InNaSe2 in R-3m, #166; HSE06 hybrid DFT; theoretical bandgap energy: 1.84 eV
palmierite-type barium orthovanadate; r2SCAN+rVV10; theoretical bandgap energy: 4.20 eV [observed: band gap = 3.57 eV (powder, UV-vis diffuse reflectance)]
TiCu2Se3 in C2/m, #12; HSEsol; theoretical bandgap energy: 0.85 eV
fluorite-type platinum dialuminide in Fm-3m, #225; r2SCAN meta-GGA; theoretical bandgap energy: 0.00 eV [observed: band gap = 0 eV (a metal, no gap)]
In2TiO5 (indium titanate) in Pnma, #62, start: r²SCAN; GW (G0W0@r2SCAN); theoretical bandgap energy: 3.89 eV
As2S5 (arsenic pentasulfide) in Fdd2, #43; HSE06 hybrid DFT; theoretical bandgap energy: 3.10 eV [observed: As2S5 (amorphous): optical gap = 2.2 eV (optical absorption edge)]
RbMgCO3F in P-62m, #189; HSE06 hybrid DFT; theoretical bandgap energy: 6.78 eV
SnGa2MgAs4 in I-42m, #121; G0W0 with spin-orbit coupling; theoretical bandgap energy: 1.20 eV
Mg3Ta2O8 in I41/a; HSE06 hybrid DFT; theoretical bandgap energy: 5.93 eV
MoSc2O6 in P42/mnm, #136; HSE06 hybrid DFT; theoretical bandgap energy: 3.08 eV
Mn4CaO8 in P21/c, #14; HSE06 hybrid DFT; theoretical bandgap energy: 2.87 eV
K3GaF6 (potassium hexafluorogallate) in Fm-3m, #225; r2SCAN meta-GGA; theoretical bandgap energy: 6.97 eV
β-KSiH3 in Pnma; r2SCAN+rVV10; theoretical bandgap energy: 2.60 eV
Sn2Sr3O7 in Cmcm, #63; HSE06 hybrid DFT; theoretical bandgap energy: 4.09 eV
anorpiment (arsenic trisulfide); TASK; theoretical bandgap energy: 2.53 eV [observed: As2S3 (amorphous): optical gap = 2.32 eV (300 K, liquid quenched)]
Nd2PbSi2Se8 in C2/c, #15; HSE06 hybrid DFT (remark: 4f levels left out); theoretical bandgap energy: 2.60 eV
RbAlP in C2/m; G0W0 with spin-orbit coupling; theoretical bandgap energy: 1.50 eV
Ta5TiC5 in C2/m, #12; r2SCAN meta-GGA; theoretical bandgap energy: 0.00 eV
AgGa5S8 in P-4; HSE06 hybrid DFT; theoretical bandgap energy: 2.12 eV
calcite-type InBO3 in R-3c; HSE06 hybrid DFT; theoretical bandgap energy: 4.71 eV [observed: band gap = 5.3 eV (calcite type, powder)]
InMnCuSe3 in P-4, #81; HSE06 hybrid DFT; theoretical bandgap energy: 1.42 eV
AlCdSbTe in R3m, #160; DD-RSH-CAM with spin-orbit coupling; theoretical bandgap energy: 1.64 eV
SnZnO2 in C2/m, #12; HSE06 hybrid DFT; theoretical bandgap energy: 2.40 eV
Zn2Ag2Ca3P4 in P-3m1, #164; HSE06 hybrid DFT; theoretical bandgap energy: 0.11 eV
WMg3O6 in R-3, #148; HSE06 hybrid DFT; theoretical bandgap energy: 4.83 eV
CuSmBaS3 in Cmcm, #63; r2SCANh (remark: 4f levels left out); theoretical bandgap energy: 2.00 eV
Ti8O13 in R-3; DD-RSH-CAM; theoretical bandgap energy: 0.51 eV
SrBaO2 in R-3m, #166; HSE06 hybrid DFT; theoretical bandgap energy: 3.98 eV
CaPtO3 in Cmcm; HSE06 hybrid DFT; theoretical bandgap energy: 3.09 eV
GaNd3O6 in Cmc21, #36; r2SCANh (remark: 4f levels left out); theoretical bandgap energy: 5.15 eV
Cd4Te3Se in Pmm2, #25; an optimally tuned hybrid with spin-orbit coupling; theoretical bandgap energy: 1.48 eV
YNiGa4 in Cmcm; r2SCAN meta-GGA; theoretical bandgap energy: 0.00 eV